DFT results

| formula | space group | theory | unit-cell parameter a [Å] | length of lattice vector b [Å] | unit-cell parameter c [Å] | density [g/cm3] | avg. NN distance r_NN [Å] | smallest first-neighbour distance of hydrogen [Å] | experiment |
|---|---|---|---|---|---|---|---|---|---|
| triclinic C14H6Mn2O6 | P-1, triclinic | HSE06+D3 | 6.772 | 6.986 | 8.258 | 1.856 | 1.184 | 1.075 | a = 6.764, b = 6.99, c = 8.232 Å (single crystal, 150 K, single-crystal X-ray diffraction, on the paper's own axes) |